Computed values

## CsCl-type CsBr in Pm-3m, (110) surface, 6.0 Å film
HSE06@PBE results
theoretical band gap E$_g$: 5.03 eV
expt.: bulk CsBr (Pm-3m): band gap = 7.3 eV

## R8 Ge(10-10) surface, 9.4 Å thick hydrogen-passivated film
r²SCAN results
theoretical band gap E$_g$: 0.50 eV

## Sb2SeTe2 in R3m, sheet, 2 layers
PBE+D3(BJ)+SOC results
remark: doubtful: the gap is so narrow that the bands may be crossed or inverted
theoretical band gap E$_g$: 0.06 eV
expt.: bulk Sb2SeTe2 (R-3m): band gap = 0.34 eV (296 K, optical transmission)

## IrCo$_2$ in Immm, No. 71
revPBE results
remark: doubtful
theoretical band gap E$_g$: 0.00 eV

## ordered Sr$_{0.5}$Ca$_{0.5}$Te(110) surface in P4/mmm, No. 123, 12.9 Å thick
HSE06@PBE results
theoretical band gap E$_g$: 2.68 eV

## MgTa2O6 in P42/mnm, (001) surface, 4.6 Å film
PBE0@PBE results
theoretical band gap E$_g$: 4.38 eV
expt.: bulk MgTa2O6 (P42/mnm): band gap = 4.28 eV (absorption edge in optical transmission)

## alpha-cristobalite GeO2 in P41212
GGA-PBE results
theoretical band gap E$_g$: 3.12 eV
expt.: GeO2 (rutile, P42/mnm): band gap = 4.68 eV (10 K, optical absorption)

## Hf3S5Se in R3
r2SCAN+D3(BJ) results
theoretical band gap E$_g$: 1.27 eV
expt.: Hf3S5Se (alloy, P-3m1): band gap = 1.73 eV (300 K, optical absorption edge)